Calculated properties

## trigonal In₃Al₃Sb₂As₄ (P3m1), at a pressure of 3 GPa
r2SCAN results
remark: without LO-TO splitting
top zone-centre optical mode: 387 cm⁻¹

## matlockite (PbFCl) (P4/nmm)
PBEsol results
remark: without LO-TO splitting
top zone-centre optical mode: 287 cm⁻¹

## trigonal Sr₂SnSe₃ (P-3m1)
PBEsol results
remark: without LO-TO splitting
top zone-centre optical mode: 179 cm⁻¹

## SiS (Cmc21), +2% biaxial strain in the (010) plane
r2SCAN+D3(BJ) results
remark: without LO-TO splitting
top zone-centre optical mode: 582 cm⁻¹

## Ca2Ag8ZnHg (P-6m2)
HSE06 results
remark: without LO-TO splitting
top zone-centre optical mode: 209 cm⁻¹

## monoclinic ordered ZnS₀.₆Te₀.₄ (C2), +3% [010] uniaxial strain, lateral dimensions fixed
Stillinger-Weber (force field) results
remark: without LO-TO splitting
top zone-centre optical mode: 427 cm⁻¹

## Au2HgSiS2Se2 (C2), on the lattice of Ag2HgSiS2Se2
HSE06 results
remark: without LO-TO splitting
top zone-centre optical mode: 481 cm⁻¹

## SrSi2-type barium disilicide
PBEsol results
remark: without LO-TO splitting
top zone-centre optical mode: 369 cm⁻¹
measured: BaSi2 (orthorhombic, Pnma): highest zone-centre phonon 486 cm⁻¹ (film, Raman microscopy)